Compound	Space group	System	Theory	Volume [Å3/atom]	experiment
CsGeHgRbSe4	No. 23	-	DFT-PBEsol	30.3	-
alpha-OPb	No. 129	+1.5% uniaxial strain along [001]	DFT (LDA)	19.1	unstrained OPb (P4/nmm): volume = 19.68 Å³/atom (77 K, diffraction)
AlIn2	No. 123	-	DFT-PBEsol	23.5	-
Cs2PtS2	No. 71	-	DFT-r2SCAN	29.2	-